DFT-PBEsol gives Li4Ag2In [#42] a mean atomic volume of 17.7 Å³ per atom.
DFT-r2SCAN predicts that MnOsSb [#216] has a mean atomic volume of 18.9 Å³ per atom.
HSEsol gives NaMgSb [#129] a mean atomic volume of 27.0 Å³ per atom. Experimentally, it has a volume of 27.57 Å³/atom (diffraction).
DFT-PBE predicts that Pr2Co2Al [#15] has a mean atomic volume of 20.4 Å³ per atom. In experiments on it, the volume is 20.27 Å³/atom (diffraction).
DFT-r2SCAN predicts that V3Cr3Si2 [#155] has a mean atomic volume of 11.9 Å³ per atom.
r²SCAN+U predicts that Li10Fe9O19 [P-1] has a mean atomic volume of 9.0 Å³ per atom.
DFT-r2SCAN gives HfNbBe2B2 [#194] a mean atomic volume of 10.6 Å³ per atom.
DFT-r2SCAN gives TaNbCo4In2 [#123] a mean atomic volume of 14.9 Å³ per atom.
DFT-r2SCAN gives TiMn6Ga2Ge4 [#191] a mean atomic volume of 14.1 Å³ per atom.
r²SCAN+D4 gives As4S7 [#1] a mean atomic volume of 30.0 Å³ per atom.
DFT-r2SCAN gives CaY2I6 [#12] a mean atomic volume of 40.0 Å³ per atom.
r²SCAN+rVV10 predicts that P2SeS2 [#8] has a mean atomic volume of 26.0 Å³ per atom.
DFT-PBE predicts that Pb3V2O8 [C2] has a mean atomic volume of 16.3 Å³ per atom. Experimentally, Pb3V2O8 (R-3m) has a volume of 16.27 Å³/atom (diffraction).
DFT-PBE gives CrV2O3 [#123] (NM calculation) a mean atomic volume of 9.8 Å³ per atom.
r²SCAN+rVV10 gives Ba2Pd4GaSn [P2/m] a mean atomic volume of 24.4 Å³ per atom.
DFT-r2SCAN gives CsLuCd2Te4 [#156] a mean atomic volume of 37.1 Å³ per atom.
DFT-HSE06 gives CaSc2ThO6 [#146] a mean atomic volume of 13.2 Å³ per atom.
DFT-PBE predicts that Sc2CoNiGa2 [#26] has a mean atomic volume of 15.7 Å³ per atom.
DFT-r2SCAN predicts that LiTaNi4 [#216] (NM calculation) has a mean atomic volume of 11.9 Å³ per atom.
DFT-r2SCAN gives EuRhAs [#194] a mean atomic volume of 21.6 Å³ per atom.
DFT-r2SCAN predicts that Ba2NiMnO6 [#166] has a mean atomic volume of 12.6 Å³ per atom.
r²SCAN+D3 predicts that monoclinic cadmium hydroxide has a mean atomic volume of 9.8 Å³ per atom. In experiments on it, the volume is 9.85 Å³/atom (diffraction).
r²SCAN+rVV10 gives Hg2MnTe3 [#156] a mean atomic volume of 33.4 Å³ per atom.
DFT-r2SCAN gives YbBeSn [P63mc] a mean atomic volume of 20.6 Å³ per atom.